Simulation summary

In₄Ga₅Bi [Pmmn] by r²SCAN → nearest neighbours (Ga–Ga) 2.65 Å, nearest neighbours (In–Ga) 2.80 Å, nearest neighbours (In–Bi) 3.06 Å
LaMnRuAs2 [I-4m2] by r²SCAN → resistivity times mean free path along worst axis 41.2 ×10⁻¹⁶ Ω m²
TaNb₂Au [Cmmm] by r²SCAN → nearest neighbours (Au–Au) 2.80 Å, nearest neighbours (Nb–Nb) 2.80 Å, nearest neighbours (Ta–Ta) 2.80 Å
Cd₂ZrSnO₆ [R3] by HSE → theoretical band gap 3.70 eV
Cu7AgAu4 [C2/m] by r²SCAN → resistivity times mean free path along worst axis 13.6 ×10⁻¹⁶ Ω m²
CsTlCl₃ [I4/m] by r²SCAN+rVV10 → electron mass (in the ab plane) 0.46 m_e, electron mass (along c) 0.37 m_e
La₂AuSn₃ [Fmmm] by r²SCAN → states at the Fermi level per eV per atom of its element (La 5d) 0.67, states at the Fermi level per eV per atom of its element (La 4f) 0.075, states at the Fermi level per eV per atom of its element (Au 5d) 0.072, states at the Fermi level per eV per atom of its element (Sn 5s) 0.049, states at the Fermi level per eV per atom of its element (Sn 5p) 0.15
Sc₄Ni₂PdAu [R3̄m] by r²SCAN → absorption of a small sphere in water (400 to 700 nm) 25 μm²/μm³, absorption of a small sphere in water (700 to 1350 nm) 9.2 μm²/μm³
CuTc₂O₈ [P1̄] by r²SCAN+rVV10 shifted to the HSE06 gap → refractive index at long wavelengths 2.08, electronic permittivity 4.32, refractive index at 589 nm 2.14, birefringence at long wavelengths 0.073, birefringence at 589 nm 0.094, Abbe number 26
La₃Mn₂N₅ [Immm] by HSE → theoretical least direct gap 0.56 eV
LiNb₃O₈ [C2/c] by r²SCAN shifted to the HSE06 gap → refractive index at 589 nm (along b) 2.23, refractive index at 589 nm (at 43° from c) 2.30, refractive index at 589 nm (at 44° from a) 2.40
CsNaAsCl₆ [P312] by r²SCAN+rVV10 shifted to the HSE06 gap → refractive index at long wavelengths 1.81, electronic permittivity 3.26, refractive index at 589 nm 1.94, birefringence at long wavelengths 0.034, birefringence at 589 nm 0.101, onset of direct absorption at 1 per μm 1.05 eV
TaMnFeIr [F4̄3m] by r²SCAN → interband ε2 (3 eV) 21, interband ε2 (5 eV) 11
Ti₁₆C₅N₃ [Cm] by r²SCAN → plasma frequency 1.74 eV, rms Fermi velocity 1.50 ×10⁵ m/s, resistivity times mean free path 27.1 ×10⁻¹⁶ Ω m², lowest plasma frequency 1.30 eV, highest plasma frequency 1.93 eV, resistivity times mean free path along best axis 23.1 ×10⁻¹⁶ Ω m²
orthorhombic CaBr₂ by r²SCAN+rVV10 → quadrupole coupling size (Br) 78.7 MHz, highest NQR line (Br) 40.9 MHz; vs experimental value: quadrupole coupling = 75.1 MHz (for Br, for ⁷⁹Br, by solid-state NMR)
Ca₃Cd₂P₄ [C2/m] by HSE → theoretical band gap 0.22 eV
Ti₅Sb [P6̄2m] by r²SCAN → reflectance (450 nm) 56 %, reflectance (550 nm) 57 %, reflectance (633 nm) 58 %, reflectance (650 nm) 58 %
LaVF₆ [Fm3̄m] by r²SCAN+U → field gradient Vzz (La) 0.38 ×10²¹ V/m², field gradient's asymmetry (La) 0.00, quadrupole coupling size (La) 1.91 MHz, highest NQR line (La) 0.410 MHz, field gradient Vzz (V) 8.50 ×10²¹ V/m², field gradient's asymmetry (V) 0.00
KCaTbBr6 [P-31c] by r²SCAN+rVV10 (remark: 4f levels left out) → theoretical band gap 4.94 eV
Sc₂Mo₄Cu₃C₃ [C2/c] by r²SCAN → formation energy -0.23 eV per atom
SrMnOS [Pnma] by r²SCAN → electrons per atom (filled shells, Mn 3d) 5.3, band centre from the valence band top (filled shells, Mn 3d) -1.85 eV, electrons per atom (filled shells, O 2p) 5.3, band centre from the valence band top (filled shells, O 2p) -3.27 eV, electrons per atom (filled shells, S 3p) 5.3, band centre from the valence band top (filled shells, S 3p) -2.58 eV
TaW₅ [Cmmm] by r²SCAN → formation energy -0.07 eV per atom
Sr4AlIrO8 [P21/c] by HSE → sizes of the largest moments within atomic spheres (Ir) 0.88 μB, sizes of the largest moments within atomic spheres (O) 0.21 μB
K₂UNp₂Se₆ [C2/m], 237Np Mössbauer resonance by r²SCAN+rVV10 → isomer shift against NpAl2 (Np) 21 mm/s